First-principles data

According to r2SCAN meta-GGA, Mo2Zn9Ga3 (space group P-3m1) has a net magnetic moment of 0.00 μB/atom.
In experiments on Ti3La2Na2O10 (I4/mmm), the band gap is 3.5 eV (powder). According to HSE06 hybrid DFT, Ruddlesden–Popper Ti3La2Na2O10 has a computed band gap of 3.66 eV.
At the a Pourbaix diagram (r2SCAN, with tabulated energies of ions and oxides) level, Hf2CN (space group No. 166) (pH: 7) shows a driving force to decompose in water at pH 7 and 1.23 V of 5.43 eV per atom, a share of its atoms other than O and H that dissolve or leave as gas at pH 7 and 1.23 V of 50 % and a volume of the solids with oxygen that it turns into at pH 7 and 1.23 V, over its own of 1.4.
At the r2SCAN meta-GGA level, Mg3Se2S (space group No. 164) (remark: no self-trapped carrier was found) shows a hole self-trapping energy of 0.00 eV.
At the the study of adsorption in HSE06 (starting from r2SCAN's structures) level, the (11-20) surface of Bi6UO12 (space group R-3) shows an adsorption energy of H by HSE06 of -0.73 eV.
At the r2SCAN meta-GGA level, the (210) MnP-type platinum monogermanide surface shows a work function of 5.01 eV.
According to r2SCAN meta-GGA, CuBe8Al7Si8N24 (space group P1) has a net magnetic moment of 0.00 μB/atom.
At the r2SCANh level, Ba16Mn7CrO32 (space group C2/m) (remark: the magnetic order is undecided) shows a net magnetic moment of 0.02 μB/atom.
According to r2SCAN meta-GGA, the (102) surface of Cu3SiTe4 (space group I-42m) (remark: on (102), N next to Si, H to Te) has a barrier to splitting adsorbed NH3 in r2SCAN of 1.01 eV, a transition-state energy for splitting NH3 in r2SCAN of -0.381 eV and an energy of NH3's fragments side by side in r2SCAN of -0.69 eV.
At the optB86b-vdW level, Bi2SnSe4 (space group R-3m) shows a volume of 28.4 Å³/atom.
At the r2SCAN+rVV10 level, the (123) ordered BeSn0.5Si0.5As2 surface (space group No. 82) (remark: may be polar) shows a surface energy of 1.13 J/m2.
According to r2SCAN meta-GGA, the (20-21) In2Sc6O surface (space group No. 164) (remark: on (20−21)) has a barrier to splitting gaseous N2 in r2SCAN of 0.00 eV.
According to HSE06 hybrid DFT, Cu2GeTeS2 (space group No. 9) has a computed band gap of 1.22 eV.
When BAs (F-43m) is measured, the smallest direct gap is 4.12 eV (298 K, ellipsometry) and the density is 5.22 g/cm³ (zincblende, 300 K). According to HSE06 hybrid DFT, cubic boron monoarsenide has a computed least direct gap of 4.12 eV, a density of 5.24 g/cm³ and an energy above competing phases of 14 meV/atom.
At the r2SCAN meta-GGA level, PuCdO4 (space group No. 12) (remark: the magnetic order is undecided) shows a largest atomic moment of 1.95 μB, a magnetisation of 0.31 T and a lead of parallel spins over the best other order of 0.0 meV per magnetic atom.
According to r2SCAN meta-GGA, a P_i center in Sc8CN3 (space group No. 166) has a binding energy of one added P atom of 2.77 eV, a volume that one added P atom takes up of 16.9 Å³ and a change of the cell's net moment with one P atom added of 0.00 μB.
At the r2SCAN+rVV10 level, the (21-30) surface of Y4InN3 (space group P63/mmc) shows a work function of 2.61 eV.
At the r2SCAN+rVV10 level, the (151) Bi2Au2Ca3 surface (space group No. 65) shows a work function of 3.54 eV.
According to r2SCAN meta-GGA, Mo8BC7 (space group No. 225) (non-spin-polarized) has a formation energy of 0.11 eV/atom.
According to learned potential, on a structure that it relaxed and DFT didn't, the (510) Zr5N2 surface (space group No. 15) has an adsorption energy of H by a learned potential, on a structure that it relaxed and DFT didn't of -1.33 eV.
Experimentally, Mn2Tl2O7 (Fd-3m) has a saturation moment per atom of 0.498 μB (pyrochlore). At the r2SCAN meta-GGA level, pyrochlore Mn2Tl2O7 shows a net magnetic moment of 0.55 μB/atom.
Measurements on Ta2O5 (phase not stated) find a formation enthalpy of -2060 kJ/mol. According to HSE06 hybrid DFT, B-tantalum(V) oxide has a formation energy of -2.93 eV/atom.
At the r2SCAN meta-GGA level, Mg3WO6 (space group P21/c) shows a density of 5.74 g/cm³, an energy above competing phases of 62 meV/atom and a cohesive energy of 5.73 eV/atom.
At the r2SCAN meta-GGA level, Fe4Ni15As (space group P4/mmm) shows a formation energy of -0.13 eV/atom.